Calculated properties

compound & space group & system & functional & result & measured \\
\hline
Cd2ZnS3 & Imm2 & - & r2SCAN & cell parameter a 4.013 angstrom; lattice parameter b 12.12 angstrom; c 5.744 angstrom; calculated density 4.594 g/cm³; average nearest-neighbour interatomic distance 2.406 angstrom & - \\
Au2O3 & Fdd2 & - & r2SCAN & cell parameter a 10.56 angstrom; lattice parameter b 12.89 angstrom; c 3.902 angstrom; calculated density 11.05 g/cm³; average nearest-neighbour interatomic distance 1.984 angstrom & a = 10.52, b = 12.827, c = 3.838 Å (diffraction, on the paper's own axes), density 10.61 g/cm³ \\
CoCuGeSi & Pmc21 & -1.2% uniaxial strain along [010] & PBEsol & cell parameter a 3.429 angstrom; lattice parameter b 5.662 angstrom; c 5.299 angstrom; calculated density 7.205 g/cm³; average nearest-neighbour interatomic distance 2.305 angstrom; minimum distance from Ge to its nearest neighbors 2.332 angstrom & - \\
Ca2NiB2O6 & P2_1/c & - & PBE+U & cell parameter a 5.749 angstrom; lattice parameter b 8.388 angstrom; c 6.017 angstrom; interaxial angle β in the conventional cell 117.7 ° & - \\
TiO2 & P4_2/nmc & at 2 GPa & PBE & cell parameter a 3.387 angstrom; c 5.244 angstrom; calculated density 4.410 g/cm³; average nearest-neighbour interatomic distance 1.895 angstrom; ⟨d⟩ from the Ti site to its 4 NNs 1.895 angstrom & TiO2 (rutile, P42/mnm) at ambient pressure: density 4.23 g/cm³ (natural mineral) \\
InGaO3 & Cm & -0.8% biaxial strain in the (010) plane & PBEsol & cell parameter a 12.44 angstrom; lattice parameter b 3.243 angstrom; c 5.976 angstrom; calculated density 6.489 g/cm³; average nearest-neighbour interatomic distance 1.937 angstrom; minimum distance from In to its nearest neighbors 2.000 angstrom & - \\
Co2HfSi2 & I4/mmm & - & PBE & cell parameter a 3.735 angstrom; c 9.639 angstrom; calculated density 8.706 g/cm³; average nearest-neighbour interatomic distance 2.373 angstrom; minimum distance from Hf to its nearest neighbors 2.887 angstrom; distance from Hf to its farthest first-shell neighbor 3.049 angstrom & - \\
VMoSe4 & P-6m2 & at 6 GPa & rev-vdW-DF2 & cell parameter a 3.247 angstrom; c 12.03 angstrom; calculated density 6.997 g/cm³; average nearest-neighbour interatomic distance 2.486 angstrom; ⟨d⟩ from the V site to its 6 NNs 2.456 angstrom & - \\